RS-DDH predicts that 4H-GeC (P63mc) (-3% uniaxial strain along [0001]) has a calculated minimum direct band gap of 3.755 eV. r²SCAN predicts that ordered Sr2Zn0.5Cd0.5Si2OS6 (P-4, #81) has a GH of 18.26 GPa, an isotropic Young's modulus in the Voigt–Reuss–Hill (VRH) scheme of 48.42 GPa, a stiffness matrix element C11 of 84.03 GPa, a stiffness matrix element C12 of 35.40 GPa and a stiffness matrix element C13 of 25.10 GPa. r²SCAN predicts that TaZrCN (R-3m) (on the lattice of TaNbCN) has a ⟨dNN⟩ of 2.205 angstrom and a mean bond length between the Zr site and its 6 nearest neighbours of 2.261 angstrom. LDA gives PtTa (Pm-3m, #221) a ΔHf of -0.29 eV atom⁻¹. vdW-DF-cx predicts that MnBr3 (R-3, #148) (spins alternating (10-10) planes) has a max. atomic spin moment ms of 3.760 μ_B. RS-DDH gives ordered AlP0.875As0.125 (Fmm2, #42) a calculated minimum direct band gap of 2.220 eV. GGA-PBEsol gives ordered ZnS0.5Se0.25Te0.25 (C2, #5) (remark: doubtful: it relaxed to a cell whose proportions differ from the given one's by over 8%) a V/N of 22.0 Å³/atom. LAK gives L12-ordered CuAu3 (remark: doubtful: it includes the strain energy of another functional's geometry) a ΔHf of 0.03 eV atom⁻¹. Measurements on CuAu3 (phase not stated) find a formation enthalpy of -0.0417 eV/atom (298 K). r²SCAN gives PrSCl (P4/nmm, #129) (+1.2% shear strain between [110] and [001]) (remark: doubtful) a strain-induced change in total energy of 0.376 meV/atom. r²SCAN gives Sc3N (R-3c) (-1% biaxial strain in the (10-10) plane) a V/N of 18.0 Å³/atom. r²SCAN predicts that Rb4HfS4 (I-42m) (at 4 GPa) has a calculated band gap of 3.37 eV. r²SCAN+D3(BJ) gives Sn2PtS6 (C2/m) a hole eff. mass (directional harmonic avg.) of 0.843 mₑ. r²SCAN+D3(BJ) predicts that CFN (Pmmn, #59) has a lowest optical phonon frequency at Γ (imaginary shown as negative) of 63.74 1/cm, an ε∞ (isotropic average) of 1.841 and a long-wavelength index of refraction (isotropic average) of 1.357. WC predicts that Zn2Pd6B (Fm-3m) has a calculated band gap of 0.00 eV. rMGGAC predicts that Fe6SiGe (P4/mmm) (spins alternating (100) planes) has a calculated band gap of 0.00 eV. HSE06+D3 gives C6Cl6 (P2_1/c, #14) a calculated band gap of 4.68 eV. GGA-PBEsol predicts that Pt6CrNb (P4/mmm, #123) has a net magnetic moment μ of 0.43 Bohr magnetons per atom. LDA gives Sn2VHfS8 (P3m1, #156) (-0.5% biaxial strain in the (0001) plane) a calculated band gap of 0.00 eV. GGA-PBEsol predicts that L12 GaPt3 has a V/N of 14.7 Å³/atom. In experiments on GaPt3 (P4/mbm), the volume is 14.76 Å³/atom (diffraction). r²SCAN predicts that GaCoFe (P3m1, #156) has a net magnetic moment μ of 1.13 Bohr magnetons per atom. r²SCAN gives Hg2Pb3Te5 (R-3m, #166) a V/N of 32.2 Å³/atom. r²SCAN predicts that Co2YBaO5 (P4/mmm, #123) (spins ferromagnetic) has a net magnetic moment μ of 0.62 Bohr magnetons per atom. SevenNet-l3i5 (machine-learned potential) gives K2TeO2F4 (I4/m, #87) a ΔHf of -2.11 eV atom⁻¹. MACE-MPA-0 (machine-learned potential) gives ZnCoNbSc (P4mm, #99) a ΔHf of -0.18 eV atom⁻¹.